| Compound | Space group | Case | Functional | Remark | Result | lab value |
|---|---|---|---|---|---|---|
| Rb3K3OTe2 | #42 | - | r2SCAN meta-GGA | - | average ε∞ 3.830; zero-frequency electronic refractive index (directional average) 1.957 | - |
| RbCd2BO3BrCl | #146 | - | r2SCAN meta-GGA | - | average ε∞ 2.470; zero-frequency electronic refractive index (directional average) 1.572; birefringence (ne − no) 0.017 | - |
| CsLi2As | #59 | - | GGA-PBEsol | doubtful | average ε∞ 6.525; lattice thermal conductivity at 300 K, averaged over x, y and z 1.400 W/mK; isotropic average of the lattice thermal conductivity tensor at 300 K in the absence of isotopic disorder 1.419 W/mK; zero-frequency electronic refractive index (directional average) 2.554 | - |
| BeSe | #136 | - | r2SCAN+D3(BJ) | - | average ε∞ 5.367; zero-frequency electronic refractive index (directional average) 2.317; birefringence (ne − no) -0.028 | BeSe (F-43m): electronic permittivity 6.1 |
| ordered Al0.5Ga0.5O | #44 | - | GGA-PBEsol | - | average ε∞ 4.417; zero-frequency electronic refractive index (directional average) 2.102 | - |
| ordered Li0.5Na0.5GaS2 | #82 | - | GGA-PBEsol | - | average ε∞ 4.827; zero-frequency electronic refractive index (directional average) 2.197; birefringence (ne − no) 0.034 | - |
| BaCaMgTe3 | Cmcm | -3% biaxial strain in the (100) plane | GGA-PBEsol | doubtful | average ε∞ 7.245; zero-frequency electronic refractive index (directional average) 2.692 | - |
| Ba6Se3TeS2 | #12 | - | GGA-PBEsol | - | average ε∞ 5.499; zero-frequency electronic refractive index (directional average) 2.345 | - |
| ordered SrSiAs0.5P1.5 | #5 | - | GGA-PBEsol | doubtful | average ε∞ 10.50; zero-frequency electronic refractive index (directional average) 3.240 | - |
| HfZrGe2O8 | I-4m2 | +3% biaxial strain in the (100) plane | r2SCAN+D3(BJ) | - | average ε∞ 4.152; zero-frequency electronic refractive index (directional average) 2.038 | - |
| layered LiNbO2 | - | - | AM05 | - | average ε∞ 8.515; zero-frequency electronic refractive index (directional average) 2.918 | - |
| KTl2TaO4 | #8 | (001) in-plane biaxial strain of -1.5%, no out-of-plane cell relaxation | AK13 | - | average ε∞ 3.558; zero-frequency electronic refractive index (directional average) 1.886 | - |
| BAl2N3 | #9 | under biaxial strain of -2% in the (100) plane | r2SCAN+D4 | - | average ε∞ 4.452; zero-frequency electronic refractive index (directional average) 2.110 | - |
| Li2AcAlTeSe2S | P1 | - | GGA-PBEsol | - | average ε∞ 6.990; zero-frequency electronic refractive index (directional average) 2.644 | - |
| CaTiO3 | #161 | - | SG4 | - | average ε∞ 5.798; zero-frequency electronic refractive index (directional average) 2.408; birefringence (ne − no) -0.095 | CaTiO3 (Pnma): electronic permittivity 6 (from n squared); CaTiO3 (perovskite, Pnma): refractive index 2.38 (at 589 nm, single value); CaTiO3 (perovskite, orthorhombic, Pnma): size of the birefringence 0.002 (single crystal, at 589 nm) |
| CdS | #136 | uniaxially strained by -3.6% along [110], zero transverse strain | r2SCAN meta-GGA | - | average ε∞ 5.177; zero-frequency electronic refractive index (directional average) 2.275 | unstrained CdS (P63mc): electronic permittivity 5.32; unstrained CdS (phase not stated): refractive index 2.51 (at 589 nm, hexagonal form) |
| ordered Mg0.5Hg0.25Zn0.25Te0.75S0.25 | #8 | - | r2SCAN meta-GGA | - | average ε∞ 6.738; zero-frequency electronic refractive index (directional average) 2.596 | - |
| CaGa2SiN4 | I-42m | at 6 GPa | AM05 | - | average ε∞ 5.755; zero-frequency electronic refractive index (directional average) 2.399; birefringence (ne − no) -0.055 | - |
| Li2Pb2Se3 | #12 | - | GGA-PBEsol | doubtful | average ε∞ 10.52; zero-frequency electronic refractive index (directional average) 3.244 | - |
| CsInW2O8 | P-3m1 | - | GAM | - | average ε∞ 2.748; zero-frequency electronic refractive index (directional average) 1.658; birefringence (ne − no) -0.034 | - |
| ordered Mg0.5Cd0.25Zn0.25Se | #115 | under biaxial strain of +1% in the (110) plane | r2SCAN+D3(BJ) | - | average ε∞ 5.215; zero-frequency electronic refractive index (directional average) 2.284 | - |
| Rb2PdH2 | #139 | - | r2SCAN+D3(BJ) | - | average ε∞ 4.624; zero-frequency electronic refractive index (directional average) 2.150 | - |
| LaInF6 | #148 | - | r2SCAN meta-GGA | - | average ε∞ 1.960; zero-frequency electronic refractive index (directional average) 1.400; birefringence (ne − no) 0.000 | - |
| Li2BeGeSe4 | I-4 | on the lattice of Li2BeSiSe4 | r2SCAN+D3(BJ) | - | average ε∞ 5.526; zero-frequency electronic refractive index (directional average) 2.351; birefringence (ne − no) 0.080 | - |